Calculations on the AlTi2C MAX phase(11-20) surface (6.1 Å thick) with optB88-vdW yield a vacuum work function of 3.11 eV. With DFT (r2SCAN), we obtain for the V3TiO8(001) surface (space group Immm) (9.8 Å thick) a vacuum work function of 5.76 eV. Calculations on the (010) surface of Ti3CN2 (space group Immm) (4.2 Å film) with DFT-PBEsol yield a vacuum work function of 3.01 eV. Calculations on the (110) surface of Nb (space group Im-3m) (13.9 Å film) with DFT-PBEsol yield a vacuum work function of 4.63 eV. When it is measured, the work function is 4.33 eV ((110) face, photoelectric). With DFT (r2SCAN), we obtain for the (0001) surface of Mn3Ir (space group P63/mmc) (6.1 Å film) (remark: doubtful) a vacuum work function of 5.06 eV. Calculations on a slab model of the (10-10) surface of ZrN (around 8 angstroms thick, outermost zirconium swapped out for hafnium) with DFT (r2SCAN) yield a vacuum work function of 3.87 eV. With DFT-PBEsol, we obtain for the (100) surface of TiTaSi4 (space group C2/m) (20.4 Å film) a vacuum work function of 4.41 eV. With DFT-PBE, we obtain for the marcasite-type RuAs2(100) surface (8.2 Å thick) a vacuum work function of 4.78 eV. With AM05, we obtain for the (110) surface of HfTiGe2Si2 (space group F222) (8.7 Å film) a vacuum work function of 3.74 eV. With DFT-PBE, we obtain for the (100) surface of IrCoGeSi (space group P21) (9.3 Å film) a vacuum work function of 4.56 eV. With DFT-PBEsol, we obtain for the GaAlLu2B8(010) surface (space group Amm2) (13.8 Å thick) a vacuum work function of 4.26 eV. Calculations on the Cu(001) surface (21.7 Å thick) with DFT-PBE yield a vacuum work function of 4.47 eV. In experiments on it, the work function is 4.6 eV (single crystal, (001) face). Calculations on the Cr(111) surface (space group Im-3m) (4.1 Å thick) with DFT-PBEsol yield a vacuum work function of 4.04 eV. As measured, Cr (Im-3m) has a work function of 4.5 eV. With MS2, we obtain for the InSe(010) surface (space group Pnnm) (16.6 Å thick) a vacuum work function of 4.22 eV. In the lab, InSe (R3m) shows a work function of 4.5 eV ((001) face, XPS secondary-electron cutoff). With DFT-PBE, we obtain for the (110) surface of NbW2CrP2 (space group P4mm) (4.5 Å film) (remark: doubtful) a vacuum work function of 4.60 eV. Calculations on the (10-10) surface of NbSiC2 (space group P63mc) (11.0 Å film) with DFT-PBEsol yield a vacuum work function of 3.48 eV. With DFT (r2SCAN), we obtain for the CaC2-type LuC2(100) surface (space group I4/mmm) (5.3 Å thick) a vacuum work function of 3.32 eV. Calculations on the NiRuSi2(001) surface (space group P21) (4.6 Å thick) with DFT-PBEsol yield a vacuum work function of 4.52 eV. With DFT-PBE, we obtain for neutral V_Ga (site 2 of 6) in a sheet of Ga2TeSe (36-atom supercell) a vacuum work function of 5.31 eV. With DFT (r2SCAN), we obtain for the fluorite-type LaH2(110) surface (space group Fm-3m) (7.9 Å thick) a vacuum work function of 1.62 eV. With PBE+D3(BJ), we obtain for the In2AuSb2(001) surface (space group P2/c) (11.4 Å thick) a vacuum work function of 4.30 eV. With DFT-PBE, we obtain for the hcp Tl(0001) surface (13.9 Å thick) a vacuum work function of 3.49 eV. Experimentally, Tl (P63/mmc) has a work function of 3.7 eV (average over several experimental determinations). Calculations on the (100) surface of Pd4S (space group P-421c) (5.1 Å film) with DFT (r2SCAN) yield a vacuum work function of 5.10 eV. Calculations on the C11b PdTi2(110) surface (8.8 Å thick) with DFT-PBE yield a vacuum work function of 4.01 eV.